{"formula": "L12 Pt3Ag", "case": "(110) plane strained biaxially by +1.5%", "xc": "r2SCAN", "remark": "doubtful", "average electron speed at the Fermi level [10⁵ m/s]": 4.029}
{"formula": "tetragonal Na2Li3F5", "sg": "I4/mmm", "case": "(001) plane strained biaxially by -3%", "xc": "PBE", "E(ε) − E(0) [meV/atom]": 6.917, "mean in-plane normal stress in the tension-positive convention [GPa]": -3.901}
{"formula": "calcite-type aluminium orthoborate", "xc": "HSEsol", "theoretical bandgap energy [eV]": 7.81}
{"formula": "MgPb2ZnTe4", "sg": "Pm", "case": "at 3 GPa", "xc": "PET-OMat-S (machine-learned potential)", "cell volume per atom [Å^3/atom]": 28.4}
{"formula": "PbTiO2Te", "sg": "P4mm", "xc": "MS2", "remark": "doubtful: it includes the strain energy of another functional's geometry", "formation energy from the elements [eV/atom]": -1.64}
{"formula": "monoclinic Mg2Cd2Te3Se", "sg": "C2", "case": "(001) plane strained biaxially by -0.5%", "xc": "PBEsol", "electron band mass [m₀]": 0.13}
{"formula": "HfNiSi", "sg": "F-43m", "case": "-1.5% biaxial strain in the (001) plane", "xc": "GW (G₀W₀@PBE)", "theoretical bandgap energy [eV]": 1.28}
{"formula": "wurtzite boron nitride", "case": "(0001) plane strained biaxially by -0.75%", "xc": "GFN1-xTB (tight binding)", "E(ε) − E(0) [meV/atom]": 2.245, "mean in-plane normal stress in the tension-positive convention [GPa]": -8.248}
{"formula": "trigonal LiCaCrF6", "sg": "P-31c", "case": "shear strain of +6.75% between the [1-100] and [0001] directions", "xc": "PBEsol+U", "largest single-site spin moment (m_max) [Bohr magnetons]": 2.768}
{"formula": "TaSbO5", "sg": "Pmmm", "xc": "LDA", "remark": "doubtful: it includes the strain energy of another functional's geometry", "formation energy from the elements [eV/atom]": -2.32}
{"formula": "hexagonal Ir2Cu3Al3", "sg": "P-6m2", "case": "under 4 GPa pressure", "xc": "PBE", "cell volume per atom [Å^3/atom]": 14.5}
{"formula": "trigonal TiCrAlC", "sg": "P3m1", "xc": "SevenNet-0 (machine-learned potential)", "cell volume per atom [Å^3/atom]": 12.5}
{"formula": "monoclinic W4S3Te5", "sg": "Pm", "case": "uniaxial [010] strain of -1%", "xc": "r²SCAN+D3(BJ)", "theoretical bandgap energy [eV]": 0.00}
{"formula": "rhombohedral Li2VBiO6", "sg": "R3", "xc": "AM05", "harmonic mean of the directional hole effective masses [m₀]": 1.440}
{"formula": "Pd2SiGe", "sg": "P21", "case": "-3% uniaxial strain along [010]", "xc": "PBEsol", "remark": "doubtful: it relaxed to a cell whose proportions differ from the given one's by over 8%", "electronic DOS in a window of about ±0.2 eV centered on the Fermi energy [states/eV per atom]": 0.302, "E(ε) − E(0) [meV/atom]": 6.200, "applied uniaxial stress (σ > 0 for tension) [GPa]": -4.553}
{"formula": "Sn3CGe2", "sg": "P3m1", "xc": "r²SCAN+SOC", "cell volume per atom [Å^3/atom]": 24.4}
{"formula": "monoclinic In6TeSe2S3", "sg": "Cm", "case": "uniaxial [100] strain of -2.4%", "xc": "r²SCAN+D3(BJ)", "theoretical bandgap energy [eV]": 0.93}
{"formula": "cubic sodium tetraselenophosphate", "sg": "I-43m", "xc": "PET-OMAD-S (machine-learned potential)", "remark": "without LO-TO splitting", "highest Γ-point phonon frequency [cm⁻¹]": 396}
{"formula": "Ga3AlN4", "sg": "Pm", "case": "at 16 GPa", "xc": "PBEsol", "theoretical min. direct gap [eV]": 2.852, "observed": "Ga3AlN4 (alloy, P63mc): band gap = 3.95 eV (film, 106 nm, 300 K, spectroscopic ellipsometry)"}
{"formula": "monoclinic SnSi5Ge6", "sg": "C2", "case": "uniaxial [010] strain of +2%", "xc": "HSE06@PBE", "theoretical bandgap energy [eV]": 0.87}
{"formula": "TiSi2C3", "sg": "P3m1", "case": "-0.75% biaxial strain in the (0001) plane", "xc": "HSE06", "theoretical min. direct gap [eV]": 1.865}
{"formula": "trigonal Pb2SnSe3", "sg": "P-3m1", "xc": "RPBE", "K_0 [GPa]": 44}
{"formula": "tetragonal Fe3Co3Mg2C2", "sg": "P4mm", "xc": "PBEsol", "electronic DOS in a window of about ±0.2 eV centered on the Fermi energy [states/eV per atom]": 0.721, "near-E_F spin polarization [%]": -68.29, "largest single-site spin moment (m_max) [Bohr magnetons]": 1.420}
{"formula": "rhombohedral Sn2SSe", "sg": "R-3m", "xc": "PBE", "remark": "without LO-TO splitting", "highest Γ-point phonon frequency [cm⁻¹]": 175}
{"formula": "tetragonal Mn6GaSnC2", "sg": "P4/mmm", "xc": "LDA", "magnetization M [μB per atom]": 0.67}
{"formula": "cubic In2O (diindium monoxide)", "sg": "Pn-3m", "xc": "PBEsol", "cell volume per atom [Å^3/atom]": 21.0}
{"formula": "monoclinic Ir2Al9", "sg": "P21/c", "case": "uniaxial [001] strain of -2.4%", "xc": "PET-OMat-S (machine-learned potential)", "cell volume per atom [Å^3/atom]": 16.2, "observed": "unstrained Ir2Al9 (P21/c): volume = 16.23 Å³/atom (diffraction)"}
{"formula": "rhombohedral Sc6GaN7", "sg": "R-3m", "xc": "PBE", "remark": "doubtful: the gap is so narrow that the bands may be inverted", "harmonic mean of the directional hole effective masses [m₀]": 0.576}
{"formula": "GeS (germanium(II) sulfide)", "case": "nanosheet, strained +1.2% along both in-plane axes", "xc": "r2SCAN", "remark": "doubtful", "electron band mass [m₀]": 0.45}
{"formula": "tetragonal LiNiP", "sg": "P4/nmm", "case": "same cell size and shape as LiBeP", "xc": "PBE", "average nearest-neighbor distance ⟨d_NN⟩ [Å]": 2.366, "mean Ni-site bond distance (CN = 4) [Å]": 2.263}
{"formula": "monoclinic Ge3S2Se", "sg": "P2/m", "xc": "PBEsol", "mean Ge-site bond distance (CN = 6) [Å]": 2.705}
{"formula": "RuCoNiSi6", "sg": "P3m1", "case": "+3% biaxial strain in the (0001) plane", "xc": "PBEsol", "lattice parameter along the a axis [Å]": 3.926, "c [Å]": 9.342, "ρ [g/cm^3]": 5.156, "average nearest-neighbor distance ⟨d_NN⟩ [Å]": 2.340, "min. Co–1NN distance [Å]": 2.257, "longest Co–X distance (X = first-shell neighbor) [Å]": 2.389}